r²SCAN+SOC predicts that HfLu4N6Zr (space group C2/m) has an average DOS within approximately ±0.4 eV of the Fermi level of 0.169 states/eV per atom. AM05 gives AgNbO3 (space group P4mm) a volume per atom of 12.5 A^3/atom. In the lab, AgNbO3 (Pbcm) shows a volume of 12.15 Å³/atom (292 K, diffraction). r2SCAN predicts that Ga3GeMg6Si2 (space group C2) (ε_biax = -0.8% in the (001) plane) has an average DOS within approximately ±0.4 eV of the Fermi level of 0.178 states/eV per atom, an energy relative to the unstrained structure of 1.117 meV/atom and a mean in-plane stress σ_∥ (positive = tensile) of -1.209 GPa. DD-r²SCANH predicts that Br2CdCl2K2 (space group C2/m) (ε_biax = -0.75% in the (001) plane) has a calculated energy band gap of 6.40 eV. SG4 gives AgIn3La2 (space group Cm) an E_form of -0.52 eV per atom. r²SCAN+D3(BJ)-ATM predicts that Br2F2KRb (space group Cmcm) has a volume per atom of 24.9 A^3/atom. HSE06 gives Bi2Pb3Te6 (space group R-3m) a calculated energy band gap of 1.04 eV. r2SCAN gives BeTe (space group F-43m) a unit-cell parameter a of 5.663 Å, a mass density of 4.997 g/cm^3, a mean NN distance of 2.452 Å, a shortest Te–X distance (X in the first shell) of 2.452 Å and a maximum first-shell bond length around tellurium of 2.452 Å. In experiments on it, a = 5.626 Å (sphalerite, 298 K) and the density is 5.09 g/cm³ (zincblende, calculated density). optB88-vdW gives L12 Pt3Ni (space group Pm-3m) (remark: doubtful) a near-E_F spin polarization of -43.02 %. rMS-RPBEl gives Cd2MgOS3Zn (space group Pm) a reciprocal of the direction-averaged inverse hole effective mass of 0.526 mₑ. r2SCAN gives As2Cu2K (space group I4/mmm) a lowest optical-branch frequency at the BZ center (negative for an imaginary mode) of 33.24 cm-1, an e-ph resistivity at 300 K (I ∥ ab) of 22.55 uOhm cm, a c-axis electron-phonon resistivity at 300 K of 19.03 uOhm cm, an electron-phonon coupling strength λ of 0.316 and a mean free path of electrons at 300 K of 9.692 nm. PET-MAD-S 1.6 (machine-learned potential) gives PbSe3Te2Zn4 (space group Cm) (remark: without LO-TO splitting) a top zone-centre optical mode of 219 cm-1. r2SCAN gives Ru2CuAl (space group P4/mmm) an elastic modulus C13 of 191.8 GPa, an elastic modulus C33 of 308.3 GPa, an elastic modulus C44 of 169.3 GPa, a Poisson's ratio (Voigt–Reuss–Hill average) of 0.292, a v_L (polycrystal) of 6.355 km/s and a transverse acoustic velocity v_T in polycrystalline form of 3.443 km/s. MS2 gives Cu7P (space group Fm-3m) an average DOS within approximately ±0.2 eV of the Fermi level of 0.315 states/eV per atom. PBEsol gives zinc-blende GeSi (space group F-43m) (+3.6% equibiaxial strain in (111), other strain components zero) (remark: doubtful: the gap is so narrow that the bands may be crossed or inverted) a calculated energy band gap of 0.09 eV. When Si0.5Ge0.5 (alloy, amorphous) is measured, the optical gap is 1.45 eV (film, hydrogenated a-Si,Ge:H, about 50 at.% Ge, glow discharge, Tauc plot). LDA gives Al2FePd (space group P4/mmm) (remark: without LO-TO splitting) a top zone-centre optical mode of 438 cm-1. mTASK predicts that CdHgSe4Zn2 (space group P3m1) (pressurized to 6 GPa) has a calculated energy band gap of 1.59 eV. PBEsol predicts that CdO (space group I4/m) (uniaxial strain ∥ [100]: +2.4%) has an energy relative to the unstrained structure of 1.666 meV/atom and a longitudinal stress in uniaxial tension (+) or compression (−) of 1.259 GPa. LDA (VWN) predicts that Pt2Se6Ti (space group P-3m1) (pressurized to 8 GPa) has an average DOS within approximately ±0.2 eV of the Fermi level of 0.286 states/eV per atom. PBEsol gives Se2Y (space group C2/m) a volume per atom of 25.6 A^3/atom. optPBE-vdW gives ScZrRuCo (space group P4mm) (+2.4% biaxial strain in the (100) plane, other dimensions held) an average DOS within approximately ±0.2 eV of the Fermi level of 0.461 states/eV per atom, an average Fermi velocity of 3.207 10⁵ m/s, an energy relative to the unstrained structure of 19.35 meV/atom and a mean in-plane stress σ_∥ (positive = tensile) of 7.594 GPa. PBEsol+U predicts that Hf3O8Ti (space group P-43m) has a calculated energy band gap of 3.90 eV. PET-OMAD-S+D3(BJ) (machine-learned potential) gives AlN (space group Fm-3m) (-3% biaxial strain in the (110) plane) an average κ_L at 300 K of 154.9 W/(m K) and an average κ_L at 300 K (isotopically pure) of 155.2 W/(m K). Experiment gives unstrained AlN (P63mc) a thermal conductivity of 180 W/(m K) (substrate ceramic). HSE06 gives SrNiCl6 (space group R-3m) (remark: doubtful: it relaxed to a cell whose proportions differ from the given one's by over 8%) an E_form of -1.23 eV per atom.